Simulation summary

We ran r²SCAN on Sc4Ni2In3Si (space group P-62m, hexagonal) and found that its volume is 19 Å³/atom.

We ran r²SCAN on alpha-Bi2O3 (space group P21/c) and found that its volume is 17 Å³/atom. Measurements on it find a volume of 16.51 Å³/atom (diffraction).

We ran r²SCAN on In2B (space group P21/m, monoclinic) and found that its volume is 22 Å³/atom.

We ran r2SCAN+U on Li2FeP4O12 (space group Pc, monoclinic) and found that its volume is 12 Å³/atom.

We ran r2SCAN+rVV10 on LaYHfSe5 (space group Cmc21, orthorhombic) and found that its volume is 27 Å³/atom.

We ran r2SCAN+U+rVV10 on MnRhO2(SeO3) (space group P21/c, monoclinic) and found that its volume is 11 Å³/atom.

We ran r²SCAN on Ti2Zn5Sn (space group P4/mmm, tetragonal) and found that its volume is 16 Å³/atom.

We ran r2SCAN+rVV10 on CoAl2Se4 (space group Pna21, orthorhombic) and found that its volume is 24 Å³/atom.

We ran r²SCAN on BaSiBi2 (space group C2/c) and found that its volume is 33 Å³/atom.

We ran r²SCAN on Ta3Au2 (space group I4/mmm) (no spin) and found that its volume is 18 Å³/atom.

We ran r2SCAN+rVV10 on Sb3Te5 (space group C2/m, monoclinic) and found that its volume is 33 Å³/atom.

We ran r²SCAN on Sr2HfZn (space group P4/mmm) and found that its volume is 36 Å³/atom.

We ran r²SCAN on La3Rh2Pt (space group R-3, rhombohedral) and found that its volume is 25 Å³/atom.

When Hg4SiO4 (space group P42/mmc, tetragonal) is calculated with r2SCAN+rVV10, the volume is 19 Å³/atom.

When Co4NiIr5 (space group P2/c) is calculated with r²SCAN, the volume is 13 Å³/atom.

When GaSi (space group R-3m, rhombohedral) is calculated with r²SCAN, the volume is 22 Å³/atom.

We ran r²SCAN on K2Mn3AlGe4 (space group P4/nmm, tetragonal) and found that its volume is 21 Å³/atom.

When MoMn4C2 (space group P21, monoclinic) is calculated with r²SCAN, the volume is 12 Å³/atom.

When FeCo7 (space group P-6m2, hexagonal) is calculated with r²SCAN, the volume is 11 Å³/atom.

We ran r²SCAN on Fe8Ni (space group P63/mmc, hexagonal) and found that its volume is 12 Å³/atom.

When La2TiWS6 (space group P-1) (no spin) is calculated with r2SCAN+rVV10, the volume is 20 Å³/atom.

We ran r²SCAN on YMo4N5 (space group Pm) and found that its volume is 12 Å³/atom.

When ScPdAs (space group F-43m, cubic) is calculated with r²SCAN, the volume is 19 Å³/atom.

We ran r2SCAN+rVV10 on Cu3Nb2N3S (space group P1, triclinic) and found that its volume is 12 Å³/atom.